Calculated properties

compound & space group & case & method & remark & result & observed \\
\hline
ScGe2SbTe5 & P3m1 & neutral Te-on-Ge antisite (site 1 of 2), 36-atom cell & rev-vdW-DF2 & doubtful: the moment doesn't fit the electron count, so bands are partly filled on this k-mesh & calculated gap between the highest occupied and lowest unoccupied levels 0.000 eV & - \\
SnSiO4 & Pmn2_1 & - & SevenNet-l3i5 (machine-learned potential) & - & ΔHf -1.98 eV per atom & - \\
K3Ta2NbO9 & P4/mmm & neutral missing tantalum atom, 30 atoms/cell & DFT-PBEsol & doubtful: the moment doesn't fit the electron count, so bands are partly filled on this k-mesh & net spin magnetisation per cell 0.824 Bohr magnetons; highest spin magnetic moment among all atomic sites 0.259 Bohr magnetons & - \\
K4HgAsP & R3m & - & AM05 & - & conduction-band effective mass 0.27 m_e & - \\
FeB-type TiSi(100) surface & Pnma & slab thickness = 12.9 Å & DFT-PBEsol & - & E_surf 2.61 J m⁻² & - \\
MgAl2(010) surface & Cmmm & slab thickness = 18.9 Å & DFT (LDA) & - & WF 3.98 eV & - \\
theta-Al2Cu & I4/mcm & neutral interstitial nitrogen atom, 24 atoms/cell & DFT-r2SCAN & - & average DOS within approximately ±0.4 eV of the Fermi level 0.293 states/eV per atom & - \\
MgZn3O4 & P3m1 & bismuth dopant on a magnesium site, substituted fraction x = 1/4 & PET-MAD-S 1.6 (machine-learned potential) & - & substitutional energy 5.83 eV & - \\
TaNbC(11-20) surface & P3m1 & slab thickness = 7.8 Å & DFT-PBEsol & - & E_surf 3.53 J m⁻² & - \\
Ba3HfTi2O9 & P-3m1 & - & DFT-r2SCAN & doubtful: it includes the strain energy of another functional's geometry & ΔHf -3.54 eV per atom & - \\
rock-salt SnSe & - & - & PET-MAD-S 1.6 (machine-learned potential) & - & compression modulus 50 GPa & SnSe (GeS-type orthorhombic (Phase I), Pnma): bulk modulus = 39.8 GPa (powder, 300 K, EOS fit to synchrotron XRD P-V data) \\
Zn3CoBr8 & - & free-standing 2D crystal & DFT (LDA) & - & highest spin magnetic moment among all atomic sites 2.361 Bohr magnetons & - \\
SO6I2 & C2/c & - & MACE-MPA-0+D3(BJ) (machine-learned potential) & - & ΔHf -1.03 eV per atom & - \\
HfTa3C4 & R-3m & neutral carbon interstitial, 32-atom supercell at +3% equibiaxial strain parallel to (111), pure elements as reservoirs & DFT-PBE & doubtful & defect formation energy 3.78 eV & - \\
fcc Ni(111) surface & - & slab thickness = 16.2 Å & MACE-MPA-0 (machine-learned potential) & - & E_surf 2.61 J m⁻² & Ni (Fm-3m): mean surface energy = 1.94 J/m² (at melting point, in vacuum, zero creep) \\
φ-AgIn2 & I4/mcm & - & DFT-PBEsol & - & average DOS within approximately ±0.2 eV of the Fermi level 0.418 states/eV per atom & - \\
willemite-II Si3N4 & I-43d & - & TASK & - & calculated maximum bandgap in the neighbourhood of the Fermi energy 5.661 eV; calculated gap between the highest occupied and lowest unoccupied levels 5.661 eV & Si3N4 (amorphous): band gap = 5.0 eV (stoichiometric) \\
SnSi5(11-20) surface & P3m1 & H-capped slab of thickness 7.9 Å & PET-MAD-S 1.6 (machine-learned potential) & - & surface energy referenced to the bulk and molecular H2 0.191 J m⁻² & - \\
MgMnO2 & C2/m & - & DFT-HSE06 & - & calculated maximum bandgap in the neighbourhood of the Fermi energy 3.601 eV; calculated gap between the highest occupied and lowest unoccupied levels 3.601 eV; highest spin magnetic moment among all atomic sites 4.533 Bohr magnetons & - \\
Li8Ge2SO7 & Pm & - & vdW-DF & - & conduction-band effective mass 0.56 m_e & - \\
Na6MnCl8 & Fm-3m & magnesium dopant on a sodium site, Mg doping level: 16.7% & DFT-PBEsol & doubtful: the moment doesn't fit the electron count, so bands are partly filled on this k-mesh & net spin magnetisation per cell 4.469 Bohr magnetons; highest spin magnetic moment among all atomic sites 4.493 Bohr magnetons & - \\
B2 AlRu & Pm-3m & (110) surface, 8.5 Å film & RPBE & - & WF 4.64 eV & - \\
SnPtS2Se2 & P3m1 & neutral tin-on-sulfur antisite defect (site 1 of 2), 24-atom cell, μi = μi(pure element) & MACE-MPA-0+D3(BJ) (machine-learned potential) & - & defect formation energy 1.66 eV & - \\
Si2CN4(100) surface & Aea2 & slab thickness = 5.5 Å & HSE06@PBE & - & calculated Eg 4.98 eV & - \\